Simulation summary

* hexagonal MgCu3Ga2 (10-10) [No. 194], slab thickness = 7.2 Å: DFT-HSE06 calculated Eg 0.00 eV
* tetragonal Mg14InSn [No. 123], neutral point defect Mg(i), cell size N_atoms = 32: DFT-r2SCAN displacement d_max of the most displaced host atom 1.488 angstrom
* monoclinic Ca2CrTaO6 [No. 12], point defect Ti(Cr), 1-in-4 replacement: vdW-DF-C09 (remark: not the ground state) largest local spin magnetic moment μ_spin 2.572 μB
* monoclinic BiInS3 [No. 8]: rev-vdW-DF2 atomic volume 24.3 Å^3/atom
* tetragonal TiW2 (110) [No. 139], slab thickness = 11.1 Å: DFT-r2SCAN mean NN distance 2.657 angstrom, vertical distance between the film's topmost and bottommost nuclei 8.787 angstrom, minimum interatomic distance 2.599 angstrom
* Ga3Al2NP4 [Cm], (010) surface, 3.7 Å film: rMS-RPBEl ionization energy 5.90 eV
* orthorhombic Na5LiBi2O8 [No. 65]: HLE16 electron effective mass 0.90 m_0
* AlGa3N2PSb [Imm2]: PET-OMat-S (machine-learned potential) atomic volume 17.5 Å^3/atom
* rhombohedral Ti2Pd2Sn (10-11) [No. 166], slab thickness = 7.4 Å: MS0 net magnetization 0.33 Bohr magnetons per atom
* rhombohedral CaSnO3 (calcium tin oxide) [No. 148], point defect Sc(Ca), 1-in-14 replacement: AM05 calculated maximum gap around the Fermi energy 3.077 eV, calculated energy separation between the highest filled and lowest empty states 0.000 eV [observed: undoped CaSnO3 (R-3): band gap 4.4 eV (powder, optical absorption)]
* trigonal HfP2O6F2 [No. 164], ultrathin sheet, 3L: HSE06+D3 calculated Eg 6.77 eV
* Sc2Cr2CSi2 [C2/m], (010) surface, 8.6 Å film: DFT (LDA) (remark: doubtful: it includes the strain energy of another functional's geometry) surface energy per unit area 2.74 J/m2